First-principles data

When hafnium triselenide (HfSe3) (Cmcm) is calculated with r²SCAN+rVV10, the theoretical minimum direct band gap is 0.846 eV.
We ran N12-SX on Ag2 Cs3 I1 (P4/mmm) (+3% [100] uniaxial strain) and found that its theoretical minimum direct band gap is 1.333 eV.
We ran HSE on monoclinic scandia and found that its theoretical minimum direct band gap is 5.524 eV. Measurements on Sc2O3 (Ia-3) find a band gap of 6.3 eV.
We ran HSE on As1 Bi1 Rb2 Sn2 (P3m1) (in the unit cell of Rb2Sn2SbBi) and found that its theoretical minimum direct band gap is 0.434 eV.